DFT results

PtPd4Cu4 [I4/mmm], V_Cu[0], calculated in a cell of 27 atoms by r2SCAN => N(E) within ~0.4 eV of EF 0.950 states/eV per atom
Zr2Ti4NbN7 [R-3m], Sn substituting for Ti (site 2 of 2), 25% Sn by TM => N(E) within ~0.4 eV of EF 0.307 states/eV per atom
YCo2Ga2 [Cmme] by PBEsol => N(E) within ~0.4 eV of EF 0.747 states/eV per atom
NiHfP2 [P4/nmm], Au_Ni, 1/8 substitution by PBEsol => N(E) within ~0.4 eV of EF 0.452 states/eV per atom
Ta2PdS6 [C2/m], Ru_Ta, 1/6 substitution by LDA => N(E) within ~0.4 eV of EF 0.192 states/eV per atom
Ta6Nb2CN3 [P2/m], V_Ta[0] (site 2 of 3), calculated in a cell of 24 atoms by PBEsol => N(E) within ~0.4 eV of EF 0.431 states/eV per atom
Ca4Zr3TaN8 [R-3m], Hf_Zr, 1/6 substitution by optB88-vdW => N(E) within ~0.4 eV of EF 0.132 states/eV per atom
SnGe3Pb3C3 [R3m] by LDA => N(E) within ~0.4 eV of EF 0.386 states/eV per atom
TiMo3S6Se2 [Pmm2], V_S[0] (next to 2 Mo and 1 Ti), calculated in a cell of 24 atoms by mBEEF => N(E) within ~0.4 eV of EF 0.206 states/eV per atom
rock-salt ScP, Se_P, 1/27 substitution by HSE06 => N(E) within ~0.4 eV of EF 0.087 states/eV per atom
Nb6InS8 [P3] by HISS => N(E) within ~0.4 eV of EF 0.135 states/eV per atom
Rb2PdPtO4 [Pm], V_Pt[0], calculated in a cell of 32 atoms by PBEsol (remark: doubtful: it relaxed to a cell whose proportions differ from the given one's by over 8%) => N(E) within ~0.4 eV of EF 0.763 states/eV per atom
CuGe2As3 [Cm], Se_As (next to 2 Cu and 2 Ge), 1/15 substitution by r2SCAN => N(E) within ~0.4 eV of EF 0.173 states/eV per atom
LaY5Bi6 [C2/m] by MS1 => N(E) within ~0.4 eV of EF 0.151 states/eV per atom
fcc Ni by LDA => N(E) within ~0.4 eV of EF 1.617 states/eV per atom, spin polarization P close to the Fermi level -59.70 %, max. atomic spin moment ms 0.607 Bohr magnetons; vs observed: ordered moment 0.6 μB (for Ni, reduced to saturation at 0 K)
beta-LiPb, Ag_Pb, 1/16 substitution by PBEsol => N(E) within ~0.4 eV of EF 0.346 states/eV per atom
A15 Mo3Ge, Cu_Ge, 1/8 substitution by LDA => N(E) within ~0.4 eV of EF 0.493 states/eV per atom
MgIrP [Pnma], P_Mg[0], calculated in a cell of 24 atoms by r2SCAN => N(E) within ~0.4 eV of EF 0.322 states/eV per atom
Sc4Nb6Ge5As [P1], middle dopant pair by r2SCAN => N(E) within ~0.4 eV of EF 0.500 states/eV per atom, E_int of the pair (< 0 for attraction) -0.023 eV
Y9Zn2Ga [Cmmm] by PBEsol => N(E) within ~0.4 eV of EF 1.215 states/eV per atom, shear modulus (VRH average) 28.03 GPa, isotropic Young's modulus in the Voigt–Reuss–Hill (VRH) scheme 70.55 GPa, maximum phonon frequency at Γ (simulation cell) 165.3 cm^-1, formation energy referenced to the P4/mmm phases of Y3Zn and Y3Ga -0.814 meV atom⁻¹, ν (Hill average) 0.259
Pd6NiAg2Sn3 [C2/m] by vdW-DF-C09 (remark: doubtful: the average over energy may be far from the value at the Fermi level itself, and can even change the other way) => N(E) within ~0.4 eV of EF 0.438 states/eV per atom
MgYAg6 [C2/m], Ta_Y, 1/4 substitution by PBEsol => N(E) within ~0.4 eV of EF 0.361 states/eV per atom
LaAl [Cmcm], Sn_Al (10-fold site), 1/16 substitution by vdW-DF3-opt1 => N(E) within ~0.4 eV of EF 0.754 states/eV per atom
Ag2Cu3Al2 [P3m1] by SCAN => N(E) within ~0.4 eV of EF 0.225 states/eV per atom
Ca2Ga7Ge [P-4m2] by HSE03 => N(E) within ~0.4 eV of EF 0.226 states/eV per atom
Ti2MoAlC2 [P63mc] by rev-vdW-DF2 => N(E) within ~0.4 eV of EF 0.354 states/eV per atom
Pt2NiCuAl6 [P3m1] by HSE06 => N(E) within ~0.4 eV of EF 0.170 states/eV per atom
Ba2TiFeO6 [Fm-3m], Zr_Ti, 1/4 substitution by HSE06 => N(E) within ~0.4 eV of EF 0.103 states/eV per atom, spin polarization P close to the Fermi level 85.52 %, net magnetic moment of the simulation cell (spin only) 16 Bohr magnetons, max. atomic spin moment ms 3.978 Bohr magnetons
4Ha-NbSe2, Si_Se (site 4 of 4), dopant: Si, 12.5% by optB88-vdW => N(E) within ~0.4 eV of EF 0.642 states/eV per atom
Pd2Ge [P31m] by r²SCAN+D3(BJ) => N(E) within ~0.4 eV of EF 0.218 states/eV per atom
Ti2NiB2 [P4/mbm], Pd_Ni, 1/8 substitution by HSE12s => N(E) within ~0.4 eV of EF 0.360 states/eV per atom
Ag3Zn4Al2 [C2/m], Cu substituting for Ag (next to 2 Ag, 4 Al and 6 Zn), 1 in 12 by PBEsol => N(E) within ~0.4 eV of EF 0.287 states/eV per atom